First-principles data

1. CaMgTe2 (P3m1): PBEsol (remark: doubtful) harmonic mean of the directional hole effective masses 1.154 mₑ
2. Hf3Nb3C5 (Cm), B substituting for C (site 1 of 3), 6.67% B: PBE electronic density of states near the Fermi level (within about 0.4 eV) 0.313 states/eV per atom
3. RuPtGeSi (P21): PBE theoretical ε(lowest unoccupied) − ε(highest occupied) 0.000 eV
4. Sn2S3Se (P3m1), Cl substituting for S (site 3 of 3), 1 in 12: PBE+D3(BJ) a-axis lattice constant 3.730 Å, c-axis length 11.77 Å, mean dopant-site bond length (CN = 3) 2.775 Å, relative change in volume per atom 1.045 %
5. CGeSi$_{2}$ (#8), (010)-oriented surface, 5.2 Å film: PBE electronic density of states near the Fermi level (within about 0.2 eV) 0.406 states/eV per atom
6. Ni2O3 (R-3c): LDA net spin moment 0.00 μB per atom
7. CrSi (P213): LDA volume per atom 11.6 A^3/atom; vs measured: volume = 12.33 Å³/atom (diffraction)
8. NbS$_{4}$Sn (#10), nanosheet, 2 layers: r²SCAN+D3(BJ)-ATM work function φ 5.80 eV
9. BiSb$_{3}$SeTe$_{5}$ (#8), P on the Se site (P$_{\mathrm{Se}}$), 1 in 4: PBE+D3(BJ) substitution energy 1.13 eV
10. MgO$_{2}$Sn (#6), In on the Mg site (In$_{\mathrm{Mg}}$) (site 2 of 3), 1 in 6: optB86b-vdW (remark: doubtful: the k-points may have missed a band edge, or a crossing of bands) theoretical largest E$_{g}$ near the Fermi energy 0.736 eV
11. Cd2SeTe (P3m1), neutral Se-on-Te antisite, 36-atom cell: PBEsol average outward breathing displacement of the defect's nearest neighbours -0.133 Å, largest displacement of a host atom 0.149 Å
12. C$_{2}$FeN$_{2}$S$_{2}$ (#12): PBEsol theoretical bandgap 0.00 eV; vs measured: band gap = 3.2 eV (powder, diffuse reflectance)
13. AlLuN$_{3}$Sc (#44), (010)-oriented surface, 6.8 Å film: r2SCAN average nearest-neighbor distance 2.154 Å, distance between the top and bottom atomic planes of the slab 4.577 Å, shortest interatomic contact 2.056 Å
14. Sc$_{5}$Si$_{3}$ (#193), neutral Sc vacancy defect (Vac$_{\mathrm{Sc}}$) (8-fold site), 32-atom cell: PBEsol electronic density of states near the Fermi level (within about 0.4 eV) 0.678 states/eV per atom
15. KLaPdO3 (C2/m), (100) surface, 19.6 Å film: PBE theoretical bandgap 0.30 eV
16. NbTa$_{7}$ (#229), Ti on the Ta site (Ti$_{\mathrm{Ta}}$) (next to 8 Ta), 1 in 28: r2SCAN electronic density of states near the Fermi level (within about 0.4 eV) 1.277 states/eV per atom
17. CoIrSi$_{2}$ (#4), (001)-oriented surface, 9.2 Å film: PBEsol work function φ 4.73 eV
18. AlGaSr, (11$\bar{2}$0) thin film, about 11 Å thick, with In for the outermost Al: PBEsol work function φ 3.84 eV
19. CoPd (R-3m), (11-20) surface, 8.0 Å film: PBE surface energy σ 1.65 J m⁻²
20. S$_{3}$SeZn$_{4}$ (#215): HSE06 theoretical largest E$_{g}$ near the Fermi energy 3.035 eV, theoretical ε(lowest unoccupied) − ε(highest occupied) 3.035 eV
21. AlO$_{6}$Pb$_{2}$Ta (#123), neutral Ta-on-Pb antisite (Ta$_{\mathrm{Pb}}$), 30-atom cell: PBE average outward breathing displacement of the defect's nearest neighbours -0.027 Å, largest displacement of a host atom 0.452 Å
22. monoclinic Nb6C5 (C2/m), (110) surface, 4.5 Å film: PBE electronic density of states near the Fermi level (within about 0.2 eV) 0.723 states/eV per atom
23. NbSTe (#160), nanosheet, 2 layers: PBE+D3(BJ) energy of cleavage 0.68 J m⁻²
24. As$_{3}$In$_{6}$PSb$_{2}$ (#157): PBEsol0 theoretical bandgap 0.93 eV